Computed values

indium(I) sulfide (In₂S) (space group R-3m, rhombohedral) by r2SCAN+rVV10 -> volume 25 Å³/atom
RbPu(AsO₄)₂ (space group C2/m, monoclinic) by r2SCAN+U -> volume 18 Å³/atom
CrCoPt₂ (space group P4/mmm, tetragonal) by r²SCAN -> volume 14 Å³/atom; vs measured: volume 13.66 Å³/atom (diffraction)
SrTiSb2 (space group R-3m) by r2SCAN+rVV10 -> volume 28 Å³/atom
CaIr₂B₂ (space group Fddd, orthorhombic) by r²SCAN -> volume 15 Å³/atom; vs measured: volume 14.59 Å³/atom (diffraction)
ZrTi2Ni3PdAs4 (space group Pm) by r²SCAN -> volume 16 Å³/atom
Fe₄O₅F₃ (space group P-1, triclinic) by r2SCAN+U -> volume 11 Å³/atom
RbPbNbSe₄ (space group P2₁/m, monoclinic) by r2SCAN+rVV10 -> volume 32 Å³/atom
TaNb₃S₆ (space group P6₃22, hexagonal) by r²SCAN -> volume 18 Å³/atom
MoP (space group P-6m2) by r²SCAN -> volume 14 Å³/atom; vs measured: volume 14.35 Å³/atom (diffraction)
aluminum telluride (Al₂Te₃) (space group Cc, monoclinic) by r2SCAN+rVV10 -> volume 32 Å³/atom
FrAs₂Se₄ (space group P-1, triclinic) by r2SCAN+rVV10 -> volume 30 Å³/atom
BaBi₄O₆Cl₂ (space group I4/mmm, tetragonal) by r2SCAN+rVV10 -> volume 19 Å³/atom
RbCuCl4 (space group P21/c) by r2SCAN+rVV10 -> volume 27 Å³/atom
Pd3Sb (space group Pmmn) by r²SCAN -> volume 16 Å³/atom
Al₅Si (space group P-62m, hexagonal) by r²SCAN -> volume 16 Å³/atom